Simulation summary

WSeS (C2/m), isolated sheet, 1 layer by GLLB-SC -> calculated bandgap 2.40 eV [experiment: WSeS (P3m1): optical gap 1.89 eV (film, 1 layer, 4 K, reflectance contrast and photoluminescence)]
FeSi-type CoSi, (001) face, 6.6 Å film by WC (remark: doubtful: it includes the strain energy of another functional's geometry) -> specific surface energy 2.37 J/m^2
HfZr3S2Se4Te2, isolated sheet by r²SCAN+rVV10 -> ionisation energy 5.38 eV
PbAs2O6 (P-31m), (11-20) surface, 10.0 Å film by DFT-PBE -> ionisation energy 7.27 eV
ZrNiSi2 (Pmn2_1), (100) face, 3.8 Å film by DFT-PBE (remark: doubtful) -> density of states within about 0.2 eV of the Fermi energy 0.423 states/eV per atom
In2AlGa2As4Sb (Cm) by DFT-r2SCAN -> hole conductivity effective mass (directional harmonic mean) 0.103 m₀, mixing energy relative to In2Ga3As4Sb and In2Al3As4Sb in the Cm structure 0.216 meV atom⁻¹
K2MgH2F2 (I4/mmm), (001) face, 19.9 Å film by DFT-PBEsol -> ionisation energy 4.26 eV
MgSnAs2 (R3m) by r²SCAN+D3(BJ) (remark: doubtful) -> density of states within about 0.4 eV of the Fermi energy 0.061 states/eV per atom
MoO2 (Fd-3m), (001) face, 4.1 Å film by LDA+U -> density of states within about 0.2 eV of the Fermi energy 0.235 states/eV per atom
GeSi2O6 (C2), point defect Ga_Si, 1 in 8 by vdW-DF2 -> net spin magnetization integrated over the cell 1 μ_B, largest atomic spin magnetic moment 0.188 μ_B
GaAlNAs (P3m1) by DFT-PBE -> density of states within about 0.2 eV of the Fermi energy 0.136 states/eV per atom, average Fermi velocity 3.875 10⁵ m/s
CaV2O6 (C2/m), (110) face, 10.3 Å film by DFT-PBE (remark: doubtful: it includes the strain energy of another functional's geometry) -> specific surface energy 0.44 J/m^2
TiVCo2Si2 (Pmn2_1), (100) face, 3.6 Å film by DFT (LDA) -> WF 4.76 eV
In3GaTe4 (Pm) by PBE+D3(BJ) -> average volume per atom 33.4 Å3/atom
Ta3VO10 (Amm2), point defect N_O (site 2 of 6), 5% N by DFT-PBE -> net spin magnetization integrated over the cell 1 μ_B, largest atomic spin magnetic moment 0.673 μ_B
NiCuAl3 (P3m1), (11-20) face, 8.2 Å film by DFT-PBE -> mean nearest-neighbour (NN) spacing 2.425 angstrom, film thickness (nucleus to nucleus) 6.313 angstrom, closest atom–atom distance 2.356 angstrom
ZrSnSe4 (P2/m), isolated sheet, 2 layers by PBE+D3(BJ) -> energy of cleavage 0.41 J/m^2
MgTbPb (F-43m) by DFT-PBEsol -> net magnetization 1.93 μ_B/atom
NaCrS2 (P-3m1), (11-20) face, 3.5 Å film by DFT (LDA) -> WF 4.71 eV
Mg2SnBr6, neutral point defect V_Mg in a sheet, 27-atom cell by PBE0@PBE -> EA 5.16 eV
Zn2STe (R3m), (11-20) face, 4.0 Å film by PBE0@PBE -> EA 2.39 eV
NaLaOSe (R3m), (11-20) face, 10.0 Å film by DFT-r2SCAN (remark: doubtful: it includes the strain energy of another functional's geometry) -> specific surface energy 0.49 J/m^2
AgTaS3 (Cmcm) by DFT-r2SCAN -> density of states within about 0.4 eV of the Fermi energy 0.039 states/eV per atom
CaPd2As2 (I4/mmm), (100) surface, 8.6 Å film by DFT-PBEsol -> mean nearest-neighbour (NN) spacing 2.572 angstrom, film thickness (nucleus to nucleus) 6.926 angstrom, closest atom–atom distance 2.428 angstrom
TiSi (Cmmm), (100) face, 5.5 Å film by DFT-r2SCAN -> density of states within about 0.2 eV of the Fermi energy 0.804 states/eV per atom
sudburyite (PdSb) (P63/mmc), Cd substituting for Sb, 1 in 16 by DFT-PBEsol -> substitution energy E_sub 0.21 eV
V3B4 (Immm), (100) surface, 5.9 Å film by DFT-PBEsol -> specific surface energy 4.18 J/m^2
HfZrO4 (P2_1/m), point defect F_O (site 3 of 4), 12.5% F by HSEsol -> calculated max. energy gap near E_F 4.487 eV, calculated energy of the lowest unoccupied state relative to the highest occupied state 0.466 eV, net spin magnetization integrated over the cell 1 μ_B, largest atomic spin magnetic moment 0.378 μ_B
SnSSe, isolated sheet by DFT-PBE (remark: doubtful) -> EA 5.12 eV
Si4Ge3C (P-43m) by DFT-PBE (remark: doubtful: it includes the strain energy of another functional's geometry) -> formation energy from the elements 0.22 eV atom⁻¹
SrPbNiWO6 (F-43m) by DFT-HSE06 (remark: doubtful: it includes the strain energy of another functional's geometry) -> mixing energy relative to Pb2NiWO6 and Sr2NiWO6 in the Fm-3m structure -0.179 meV atom⁻¹
Mo (Im-3m) by DFT-r2SCAN -> density of states within about 0.2 eV of the Fermi energy 0.563 states/eV per atom, average Fermi velocity 8.518 10⁵ m/s